InAlS2 in P3m1 | HSE06 | calculated Eg 1.38 eV
Ti3GaC4 in Pm-3m | r2SCAN | calculated Eg 0.00 eV
cubic BaTiO3 in Pm-3m | r2SCAN | calculated Eg 2.17 eV [observed: band gap 3.41 eV (thermal gap from high-temperature equilibrium conductivity (above 600 C), conductivity minimum vs PO2)]
AlIn3P4 in P-43m, cubic | HSE06 | calculated Eg 2.02 eV [observed: AlIn3P4 (alloy, P63mc): band gap 2.05 eV (nanostructure, 300 K, cathodoluminescence)]
Zn6K2O7 in P4_2/mnm, tetragonal | r2SCANh | calculated Eg 2.30 eV
Mn2ErB6 in Immm, orthorhombic | r2SCAN (remark: 4f levels left out) | calculated Eg 0.00 eV
AlNd3Te6 in Cmc2_1, orthorhombic | HSE06+D3 (remark: 4f levels left out) | calculated Eg 1.38 eV
Nb3Li3TeO12 in P1, triclinic | r2SCAN | calculated Eg 2.92 eV